{"compound": "CuAl3Ga2O8", "space_group": "Imm2", "method": "HSE06", "ΔE_f [eV atom⁻¹]": -2.33}
{"compound": "Ba4Se3Te", "space_group": "I4/mmm", "system": "+0.5% uniaxial strain along [110]", "method": "PBEsol", "strain energy [meV/atom]": 0.124, "σ (uniaxial, tension positive) [GPa]": 0.216}
{"compound": "CuAu-type copper indium sulfide", "method": "MACE-MPA-0 (machine-learned potential)", "frequency of the lowest Γ-point optical mode (negative values denote imaginary frequencies) [cm⁻¹]": 67.24}
{"compound": "Ir2Au5", "space_group": "C2/m", "method": "r²SCAN", "D_calc [g/cm^3]": 19.56, "mean nearest-neighbour (NN) spacing [Å]": 2.735, "cell parameter a [Å]": 9.216, "unit cell dimension b [Å]": 3.936, "cell parameter along the c axis [Å]": 6.455, "∠(a, c) of the conventional cell [°]": 96.77}
{"compound": "Cu2PS4", "space_group": "I-42m", "method": "mBEEF", "remark": "doubtful: it includes the strain energy of another functional's geometry", "ΔE_f [eV atom⁻¹]": -0.28}
{"compound": "AlSc2Ga2N5", "space_group": "R-3m", "method": "PET-OMAD-S (machine-learned potential)", "frequency of the lowest Γ-point optical mode (negative values denote imaginary frequencies) [cm⁻¹]": 100.2, "orientation-averaged phonon thermal conductivity at 300 K [W m⁻¹ K⁻¹]": 7.706, "300 K lattice thermal conductivity (LTC) transverse to the c axis [W m⁻¹ K⁻¹]": 8.842, "κ_ph ∥ c at 300 K [W m⁻¹ K⁻¹]": 5.435, "κ_l,avg (300 K, no isotope scattering) [W m⁻¹ K⁻¹]": 7.741}
{"compound": "Te4Sb3AsCl4", "space_group": "Cm", "method": "LDA", "remark": "without LO-TO splitting", "top zone-centre optical mode [cm⁻¹]": 215}
{"compound": "Ag2TlGaO4", "space_group": "P-3m1", "method": "MACE-MPA-0 (machine-learned potential)", "stiffness matrix element C44 [GPa]": 14.13, "Poisson's ratio (Voigt–Reuss–Hill average)": 0.373}
{"compound": "NbTa2W3", "space_group": "P2/m", "method": "PBEsol", "speed of sound (longitudinal, polycrystalline) [km/s]": 4.664, "v_t (polycrystal) [km/s]": 2.199, "elastic Debye temperature θ_D [K]": 289.6}
{"compound": "zirconium monoarsenide (ZrAs)", "space_group": "P63/mmc", "system": "initialized in the NiAs-type phase", "method": "MS1", "volume per atom [Å^3/atom]": 20.8}
{"compound": "lead hafnate (PbHfO3)", "space_group": "R3m", "system": "-0.75% isotropic strain within the (0001) plane", "method": "LDA", "volume per atom [Å^3/atom]": 13.6, "observed": "unstrained PbHfO3 (Pbam): volume = 13.97 Å³/atom (diffraction)"}
{"compound": "Cd8Se5Te3", "space_group": "P3m1", "method": "HSE06", "theoretical band gap [eV]": 0.94}